Benchmark for C4H11N9O8 (P-1)

Volume
- calculated, r2SCAN+rVV10: 9.18 Å³/atom
- measured: 9.83 Å³/atom (173 K, diffraction)